Formula & Space group & expt. & Method & Volume [Å³ per atom] \\
\hline
ordered Li4In2Al0.5Ga0.5As & C2/m, #12 & - & PBEsol & 17.3 \\
TiW3 & C2/m & - & PET-OMAD-S (machine-learned potential) & 15.6 \\
beta-BaZn2As2 & I4/mmm & BaZn2As2 (Pnma): volume = 23.19 Å³/atom (diffraction) & PBE & 23.5 \\
In6Ga6As2PSb9 & P1, #1 & - & r2SCAN+D3(BJ) & 29.5 \\
Cs2TaCl6 & I4/mmm, #139 & Cs2TaCl6 (Fm-3m): volume = 30.10 Å³/atom (200 K, diffraction) & MS2 & 31.2 \\
ordered Sb4Te1.5Se1.5 & C2/m, #12 & - & PET-OMAD-S+D3(BJ) (machine-learned potential) & 27.5 \\
α-molybdenum trichloride & - & volume = 22.22 Å³/atom (diffraction) & rev-vdW-DF2 & 22.1 \\
Lu2VAsO8 & I-4m2 & - & PBEsol & 12.6 \\